Computed values

Within DFT (r2SCAN), TaIr3Si2 (P4/mmm) is found to have a calculated electronic band gap of 0.00 eV.
rhombohedral Mn3Fe4 (No. 160) was studied in DFT-PBEsol (remark: not the ground state), where its spin polarization around the Fermi energy equals -0.19 % and its maximum atom-resolved spin moment equals 0.827 μB.
Zinc at the arsenic position (Zn_As) (8-fold site) in monoclinic NbAs2 (No. 12) (substituted fraction x = 1/24) was studied in TM (remark: doubtful: it includes the strain energy of another functional's geometry), where its substitution energy equals 2.32 eV.
Within DFT (r2SCAN), BaCaMnTe3 (Cmcm) (remark: not the ground state) is found to have a calculated largest gap near E_F of 1.143 eV and a calculated energy separation between the highest filled and lowest empty states of 1.143 eV.
Within hybrid DFT (HSE06), Au2InAlTe4 (I-42m) is found to have a calculated electronic band gap of 0.33 eV.
Within DFT (r2SCAN), fluorine at the oxygen position (F_O) in haydeeite (MgH6Cu3O6Cl2) (substituted fraction x = 1/18) is found to have a substitution energy of -0.02 eV.
orthorhombic Nb4MnFe5Al2 (No. 38) was studied in DFT (r2SCAN), where its crystal density equals 7.601 g/cm³, its average nearest-neighbor distance equals 2.541 Å, its a equals 8.081 Å, its b-axis length equals 4.852 Å, its cell length c equals 8.466 Å and its mean Mn–neighbor distance (12 nearest neighbors) equals 2.656 Å.
Within DFT (LDA), a (100)-oriented film of Mg4CuZn (thickness of about 13 Å, with substitution of the outermost Mg by In) is found to have an E_vac − E_F of 4.37 eV.
Within DFT (r2SCAN), orthorhombic Nb6Ta3Mo2Ti (No. 71) is found to have a volume per atom of 17.5 Å^3/atom.
Within DFT-PBEsol, boron at the carbon position (B_C) (site 1 of 2) in monoclinic ZrTi5C6 (No. 12) (substituted fraction x = 1/18) is found to have a substitution energy of 1.05 eV.
orthorhombic Pt5Ag3 (No. 38) was studied in DFT (r2SCAN), where its electronic density of states near the Fermi level (within about 0.4 eV) equals 0.706 states/eV per atom.
Within hybrid DFT (HSE06), mercury at the aluminum position (Hg_Al) (site 1 of 2) in monoclinic In3AlN4 (No. 6) (substituted fraction x = 1/4) (remark: doubtful: the k-mesh, or the interpolation on it, may be too coarse) is found to have a calculated largest gap near E_F of 0.351 eV and a calculated energy separation between the highest filled and lowest empty states of 0.000 eV.
Within GAM, a (0001)-oriented hexagonal AmCl3 surface (No. 176) (d_slab = 8.2 Å) (remark: doubtful: it includes the strain energy of another functional's geometry) is found to have an E_surf of 0.10 J/m^2.
Within PET-OMat-S (machine-learned potential), monoclinic MnRu7Si4 (No. 8) (closely spaced impurity pair) is found to have an energy of the pair relative to the two isolated defects of -0.144 eV.
Tin at the indium position (Sn_In) in trigonal In2Bi2Te5 (No. 164) (substituted fraction x = 1/8) was studied in DFT (LDA) (remark: doubtful: it includes the strain energy of another functional's geometry), where its substitution energy equals 0.09 eV.
The (0001) surface of FeCu2Al4 (R-3m) (19.7 Å film) was studied in PBEsol+DMFT, where its calculated electronic band gap equals 0.00 eV.
tetragonal Y3AuZn2 (No. 123) was studied in DFT (r2SCAN), where its volume per atom equals 22.7 Å^3/atom.
a (110)-oriented cubic WRuGe2 surface (No. 225) (d_slab = 8.6 Å) was studied in hybrid DFT (HSE06), where its E_vac − E_F equals 4.48 eV.
Within r2SCAN+rVV10, a (100)-oriented tetragonal ScNi2B2C surface (No. 139) (d_slab = 5.0 Å) is found to have an E_vac − E_F of 4.32 eV.
Na2NiCrF7 (Imma) was studied in PET-OMat-S (machine-learned potential), where its volume per atom equals 13.0 Å^3/atom. When it is measured, the volume is 12.37 Å³/atom (diffraction).
The (101) surface of Ti2WSi2 (P4/mbm) (10.6 Å film) was studied in hybrid DFT (HSE06) (remark: doubtful: it includes the strain energy of another functional's geometry), where its E_surf equals 2.74 J/m^2.
Within DFT-PBEsol, trigonal NbW4CN4 (No. 156) is found to have a single-crystal elastic constant C33 of 762.0 GPa, a single-crystal elastic constant C44 of 148.3 GPa and a VRH Poisson's ratio of 0.284.
tetragonal IrCo4Al5 (No. 123) was studied in BEEF-vdW, where its electronic density of states near the Fermi level (within about 0.2 eV) equals 0.440 states/eV per atom.
Ruthenium at the magnesium position (Ru_Mg) in tetragonal MgC2 (No. 136) (6.25% Ru doping) was studied in DD-r2SCANH, where its calculated largest gap near E_F equals 3.868 eV and its calculated energy separation between the highest filled and lowest empty states equals 3.868 eV.